DFT results

crystal; space group; case; theory; remark; result; measured
NbS2Cl2; -; sheet, on the lattice of NbS2Br2; r2SCAN meta-GGA; -; electron affinity 4.12 eV; -
CdI2; -; atomically thin sheet, both in-plane lattice constants changed by +1%; r2SCAN meta-GGA; -; electron affinity 3.80 eV; -
tetragonal Al2Mn3La3C2; P-4m2; pressurized to 8 GPa; DFT-LDA; -; "DOS within ~0.2 eV of EF 0.851 states/eV per atom; DOS spin polarization near EF -6.66 %; maximum atom-resolved spin moment 2.708 μB"; -
monoclinic MnNaKF5; C2/m; -; PBE+U; -; mean atomic volume 15.5 Å^3/atom; -
AuAg3; Pmmn; +2.4% uniaxial strain along [010], other dimensions held; PET-OMat-S (machine-learned potential); -; "ΔE vs. the undeformed cell 4.284 meV per atom; applied uniaxial stress (σ > 0 for tension) 3.081 GPa"; -
monoclinic In2GaBP4; Pm; -; DFT (PBE); doubtful: the gap is so narrow that the bands may be inverted; harmonic mean of the directional hole effective masses 0.169 mₑ; -
rock-salt TaC; -; -; DFT (PBE); -; mean atomic volume 11.2 Å^3/atom; volume 11.04 Å³/atom (diffraction)
LuScAuGa; F-43m; -; LDA (VWN); -; "DOS within ~0.2 eV of EF 0.700 states/eV per atom; mean Fermi velocity ⟨vF⟩ 3.702 10⁵ m/s"; -
rhombohedral Sn2Co3S2; R-3m; spin polarisation off; DFT (PBE); -; mean atomic volume 15.7 Å^3/atom; Sn2Co3S2 (R-3m): volume 15.54 Å³/atom (diffraction)
tetragonal Zr2SrCaO6; P4/mmm; -; MACE-MPA-0+D3(BJ) (machine-learned potential); -; lowest zone-center optical phonon frequency (negative if imaginary) -144.6 cm-1; -
monoclinic HfSi5N8; Pm; -; PET-OMAD-S (machine-learned potential); -; lowest zone-center optical phonon frequency (negative if imaginary) 60.89 cm-1; -
monoclinic RuNa2O3; C2/m; -; DFT (PBEsol); -; avg. NN distance at the Ru site (6 neighbors) 2.023 Å; -
hexagonal GaLuO3; P63/mmc; -0.5% equibiaxial strain in (0001); HSE06@PBE; -; theoretical lowest direct bandgap 4.755 eV; -
rock-salt ZrC; Fm-3m; -; PW91; -; "DOS within ~0.2 eV of EF 0.153 states/eV per atom; mean Fermi velocity ⟨vF⟩ 5.594 10⁵ m/s"; -
tetragonal Mg2SrN2; P4mm; -0.5% [100] uniaxial strain; DFT (PBEsol); -; mean atomic volume 16.1 Å^3/atom; -
orthorhombic AgSe; Cccm; -; DFT (PBEsol); doubtful: it includes the strain energy of another functional's geometry; ΔEf 0.01 eV per atom; -
monoclinic Sn3GeSi2N8; Pm; -2.4% equibiaxial strain in (001); DFT (PBEsol); doubtful; harmonic mean of the directional hole effective masses 1.331 mₑ; -
rhombohedral VNbK6Se8; R3; -; DFT (PBEsol); -; effective mass of electrons 1.22 mₑ; -
rhombohedral Zn3Cd3MgSe7; R3m; +1.5% equibiaxial strain in (0001); DFT (PBEsol); -; mean atomic volume 25.8 Å^3/atom; -
cubic Ga3In5Au4; P-43m; -; r2SCAN meta-GGA; -; mean atomic volume 22.1 Å^3/atom; -
BaFe4Cu5Sn4; I4/mcm; -; DFT (PBE); -; maximum atom-resolved spin moment 2.540 μB; -
monoclinic VNbTa2O10; Pm; under biaxial strain of +2% in the (100) plane, other dimensions fixed; DFT (PBE); -; theoretical bandgap 1.28 eV; -
rhombohedral RbGeI3; R3m; -1.5% equibiaxial strain in (10-10); rSCAN; doubtful: the k-mesh, or the interpolation on it, may be too coarse; "harmonic mean of the directional hole effective masses 0.148 mₑ; ΔE vs. the undeformed cell -11.28 meV per atom"; -
rock-salt PbSe; -; -2% equibiaxial strain in (001); PET-MAD-S 1.6 (machine-learned potential); -; lowest zone-center optical phonon frequency (negative if imaginary) 46.55 cm-1; -
rhombohedral Co3Ta; R-3m; -; r2SCAN meta-GGA; -; theoretical bandgap 0.00 eV; -
trigonal PbSi5C6; P3m1; -; PET-OMAD-S+D3(BJ) (machine-learned potential); -; ΔEf 0.13 eV per atom; -
tetragonal Zr2LaNaO6; I-42m; -; BLYP; -; mean atomic volume 14.3 Å^3/atom; -
tetragonal AgNaO; I4/mmm; uniaxial [001] strain of +2%, laterally clamped; HSE06@PBE; -; theoretical bandgap 2.36 eV; -
TiSiO4; Cmmm; +1% biaxial strain in the (001) plane, other dimensions held; rigid-ion Morse (force field); without LO-TO splitting; highest-frequency Γ mode without LO–TO splitting 928 cm-1; -
monoclinic ZrHfO4; Pc; -0.5% [100] uniaxial strain; r2SCAN meta-GGA; -; "ΔE vs. the undeformed cell 0.208 meV per atom; applied uniaxial stress (σ > 0 for tension) -1.108 GPa"; -
GaAs; -; -; DFT (PBE); -; mean atomic volume 23.7 Å^3/atom; volume 22.59 Å³/atom (diffraction)
Fe2HfSi2; Pbcm; -4.5% biaxial strain in the (100) plane; DFT (PBE); -; "DOS within ~0.4 eV of EF 0.617 states/eV per atom; DOS spin polarization near EF -4.74 %; maximum atom-resolved spin moment 1.064 μB; average in-plane normal stress (+ tensile, − compressive) -21.93 GPa"; -